Calculated properties

## monoclinic Ti8Pd2CoCu in C2/m, No. 12
PBEsol results
remark: doubtful: it relaxed to a cell whose proportions differ from the given one's by over 8%
mean atomic volume: 15.0 Å^3/atom

## orthorhombic FeAl6 in Cmcm, No. 63, substitutional Ga impurity at the Al site (site 2 of 3), on 1 of 24 sublattice sites
BEEF-vdW results
remark: doubtful: it includes the strain energy of another functional's geometry
substitutional energy: 0.24 eV

## monoclinic Ag2HgSiSTe3 in Cm, No. 8
r2SCAN results
mean atomic volume: 29.4 Å^3/atom

## EuCu2Ga2 in P4/nmm
HSE06 results
density of states within about 0.4 eV of the Fermi energy: 0.485 states/eV per atom
DOS spin polarization near E_F: 3.57 %
maximum spin magnetic moment on a single atom: 6.964 Bohr magnetons

## monoclinic Ni3Bi2Te2 in C2/m, No. 12
HISS results
density of states within about 0.2 eV of the Fermi energy: 0.439 states/eV per atom

## tetragonal WRu3 in I4/mmm, No. 139, (100) slab, 9.5 Å thick
HSE06 results
calculated band gap: 0.00 eV

## monoclinic Y2Hf2N3 in C2/m, No. 12
SevenNet-0 (machine-learned potential) results
E_form: -1.52 eV atom⁻¹

## LaZrAs in P4/nmm, (001) surface, 8.2 Å film
PBEsol results
work function φ: 2.63 eV

## WMo3Se6Te2 in Cm, Br substituting for Se (site 6 of 6), 1 in 12
N12 results
remark: doubtful: it includes the strain energy of another functional's geometry
substitutional energy: 1.51 eV

## orthorhombic HfRuSi in Pnma, No. 62, (010) slab, 4.0 Å thick
mBEEF results
density of states within about 0.2 eV of the Fermi energy: 0.932 states/eV per atom

## tetragonal La2RhPt3Si4 in P-4m2, No. 115
optB88-vdW results
remark: doubtful: the average over energy may be far from the value at the Fermi level itself, and can even change the other way
density of states within about 0.4 eV of the Fermi energy: 0.524 states/eV per atom

## monoclinic Yb2OS2 in P21/c, No. 14
r2SCAN results
a: 8.121 angstrom
length of lattice vector b: 6.721 angstrom
unit cell dimension c: 6.738 angstrom
density: 7.808 g/cm3
average nearest-neighbor distance ⟨d_NN⟩: 2.392 angstrom
β (conventional cell): 99.63 °

## Mg3V2O8 in Cmce, Co substituting for Mg (site 1 of 2), 1 in 6
PBEsol+DMFT results
highest long-lived on-site d-electron moment in the paramagnetic (PM) phase: 2.805 Bohr magnetons
largest instantaneous d-electron local moment: 2.848 Bohr magnetons

## orthorhombic V2FeGa in Ama2, No. 40
PBEsol results
Debye temperature Θ_D from the average sound velocity: 537.0 K

## tetragonal InGaWO6 in P-421m, No. 113, (100) slab, 7.0 Å thick
HSE06 results
remark: doubtful: the cells may differ in a second way, such as a distortion that only some of them made, so their differences needn't come from the stated change
calculated direct band gap: 4.065 eV

## galena (PbS) in Fm-3m, No. 225, substitutional Mn impurity at the Pb site, on 1 of 16 sublattice sites
HSE06 results
calculated maximum bandgap in the neighbourhood of the Fermi energy: 0.867 eV
calculated energy of the lowest unoccupied state relative to the highest occupied state: 0.867 eV
total spin moment m_s of the cell: 5 Bohr magnetons
maximum spin magnetic moment on a single atom: 4.536 Bohr magnetons
expt.: undoped PbS (Fm-3m): band gap = 0.41 eV (bulk)

## hexagonal ScPo in P63/mmc, No. 194
r2SCAN results
mean atomic volume: 28.1 Å^3/atom
expt.: volume = 26.50 Å³/atom (diffraction)

## hexagonal Ca2AgZn2P3 in P63/mmc, No. 194, substitutional S impurity at the P site (4-fold site), on 1 of 18 sublattice sites
BEEF-vdW results
remark: doubtful: it includes the strain energy of another functional's geometry
substitutional energy: -0.24 eV

## hexagonal LiBaSb in P63/mmc, No. 194, substitutional Zn impurity at the Li site, on 1 of 8 sublattice sites
LDA results
remark: doubtful
substitutional energy: 1.38 eV

## hexagonal V4AgGaC2 in P-6m2, No. 187, (11-20) slab, 4.3 Å thick
HSE12 results
density of states within about 0.2 eV of the Fermi energy: 0.391 states/eV per atom

## monoclinic CsAlSe2 in C2/c, No. 15, (001) slab, 5.5 Å thick
r2SCAN results
E_vac − E_CBM: 1.87 eV

## cubic Zr4Co7Ge6 in Im-3m, No. 229, neutral Co vacancy (4-fold site), vs. pure elements, 34 atoms/cell
HSE06 results
remark: doubtful: it includes the strain energy of another functional's geometry
defect formation enthalpy ΔH_f: 1.23 eV

## tetragonal Ti3IrCo2 in P4/mmm, No. 123, substitutional Pt impurity at the Co site, on 1 of 8 sublattice sites
r2SCAN results
remark: doubtful: it relaxed to a cell whose proportions differ from the given one's by over 8%
density of states within about 0.4 eV of the Fermi energy: 0.749 states/eV per atom
DOS spin polarization near E_F: 44.11 %
total spin moment m_s of the cell: 10.84 Bohr magnetons
maximum spin magnetic moment on a single atom: 1.626 Bohr magnetons

## orthorhombic MgCd2Se3 in Imm2, No. 44, (010) slab, 12.8 Å thick
PBEsol results
surface energy: 0.35 J/m2